Simulation summary

Calculations on LaYH$_{4}$ (P4/mmm, no. 123) (SL with (m, n) = (1, 1)) with DFT-LDA yield a computed energy gap of 0.0 eV. Calculations on BeCd$_{4}$Se$_{2}$Te$_{3}$ (Cm, no. 8) with PBE0 yield a computed energy gap of 2.1 eV. With GW (G0W0 from HSE06), we obtain for Al$_{4}$S$_{2}$Te$_{3}$Se (P1, no. 1) a computed energy gap of 3.7 eV. Calculations on Y$_{2}$ScInN$_{4}$ (Cmmm, no. 65) (external pressure of 4 GPa) with HSE06 hybrid DFT yield a computed energy gap of 1.9 eV. Calculations on chalcopyrite silver gallium selenide (I$\bar{4}$2d, no. 122) (+2.4% axial strain in the [110] direction) with evGW0@r2SCAN yield a computed energy gap of 1.4 eV. As measured, unstrained AgGaSe2 (I-42d) has a band gap of 1.76 eV (powder, room-temperature reflectance). Calculations on CdHg$_{2}$Zn$_{2}$O$_{5}$ (R3m, no. 160) with HISS+SOC yield a computed energy gap of 1.1 eV. Calculations on Rb$_{3}$NaI$_{4}$ (Cmmm, no. 65) with DFT-LDA yield a computed energy gap of 3.3 eV. Calculations on CuNi$_{2}$InSb (P3m1, no. 156) with DFT (PBEsol) yield a computed energy gap of 0.0 eV. Calculations on Sn$_{2}$W$_{2}$S$_{3}$Se$_{5}$ (Pm, no. 6) with optPBE-vdW yield a computed energy gap of 0.0 eV. With BLYP, we obtain for monoclinic Pb2SSeTe2Zn2 (Pm) (at the lattice parameters of Pb2Sn2SeSTe2) (remark: doubtful: a control may not isolate what it is meant to, or may not be quite as described) a computed energy gap of 0.4 eV. With HISS, we obtain for MgIn$_{5}$O$_{8}$ (F$\bar{4}$3m, no. 216) a computed energy gap of 0.0 eV. With mTASK, we obtain for silicon carbide (SiC) (Imm2, no. 44) (biaxially strained by -0.8% in the (100) plane) a computed energy gap of 1.1 eV. In the lab, unstrained SiC (hexagonal, P63mc) shows a band gap of 2.86 eV (single crystal). Calculations on HgZn$_{4}$Te$_{4}$S (I$\bar{4}$, no. 82) with HSE06 hybrid DFT yield a computed energy gap of 1.9 eV. Calculations on hafnium oxide (HfO$_{2}$) (Pmn2$_{1}$, no. 31) (under +1.12% shear between [100] and [010]) with GW (G0W0 from LDA) yield a computed energy gap of 5.6 eV. Measurements on unstrained HfO2 (phase not stated) find a band gap of 5.6 eV. Calculations on tetragonal K2O4RbRe (I-4) (-0.8% (001) biaxial strain) with HSE06 hybrid DFT yield a computed energy gap of 3.4 eV. Calculations on Cd$_{5}$Se$_{3}$Te$_{2}$ (Imm2, no. 44) with HSE06 hybrid DFT yield a computed energy gap of 1.1 eV. In experiments on CdSe0.6Te0.4 (hexagonal, P63mc), the band gap is 1.55 eV (film, optical absorption). With HSE06 hybrid DFT, we obtain for ScAlN2 (P-4m2) (+2% biaxial strain in the (001) plane, other dimensions held) a computed energy gap of 3.3 eV. Calculations on 1T-palladium disulfide (in the PdSe$_{2}$ lattice) with HSE06+D3(BJ) yield a computed energy gap of 0.0 eV. Experiment gives unstrained PdS2 (Pbca) a band gap of 0.8 eV (powder, upper end of quoted experimental range 0.7-0.8 eV). Calculations on InMoO$_{4}$F (C2/m, no. 12) (-1.5% axial strain in the [001] direction) with DD-r2SCANH yield a computed energy gap of 7.4 eV. With DD-r2SCANH, we obtain for BaAu$_{2}$O$_{2}$ (I4$_{1}$/amd, no. 141) a computed energy gap of 3.0 eV. With DFT-LDA, we obtain for W$_{6}$AlSi (Pm$\bar{3}$, no. 200) a computed energy gap of 0.0 eV. Calculations on Au2Cu2SnSb (I4mm) with MS1 yield a computed energy gap of 0.0 eV. With HSEsol, we obtain for hexagonal MnCoGe (P6$_{3}$/mmc, no. 194) a computed energy gap of 0.0 eV. With HSE06 hybrid DFT, we obtain for KAuBr$_{2}$ (P6$_{3}$/mmc, no. 194) a computed energy gap of 4.4 eV. With GFN1-xTB (tight binding), we obtain for Si$_{5}$C$_{3}$Ge$_{2}$ (I$\bar{4}$m2, no. 119) ((001)-plane biaxial strain: +1.6%, cell clamped out of plane) a computed energy gap of 0.4 eV. With DFT (PBEsol), we obtain for TaNiSi (F$\bar{4}$3m, no. 216) (external pressure of 20 GPa) a computed energy gap of 0.0 eV. Calculations on LaRuGeN (P4/nmm, no. 129) with HSE06 hybrid DFT yield a computed energy gap of 0.0 eV. Calculations on lithium telluride (Li$_{2}$Te) (P4/nmm, no. 129) with DD-RSH-CAM yield a computed energy gap of 3.0 eV. With GW (G0W0 from r2SCAN), we obtain for Cd$_{3}$Zn$_{3}$Se$_{2}$Te$_{4}$ (Cm, no. 8) (in the Cd$_{3}$Zn$_{3}$S$_{2}$Te$_{4}$ lattice) a computed energy gap of 1.5 eV. Calculations on nickel monosilicide (NiSi) (Pmmn, no. 59) (under +3.38% shear between [001] and [010]) with rev-vdW-DF2 yield a computed energy gap of 0.0 eV. In experiments on unstrained NiSi (Pnma), the band gap is 0 eV (a metal, no gap). With DFT (PBEsol), we obtain for Cu$_{2}$ZnBr$_{4}$ (P$\bar{4}$2m, no. 111) (external pressure of 3 GPa) a computed energy gap of 1.2 eV. With HSE06 hybrid DFT, we obtain for YRhPt (Imma, no. 74) (in the LaRhPt lattice) a computed energy gap of 0.0 eV.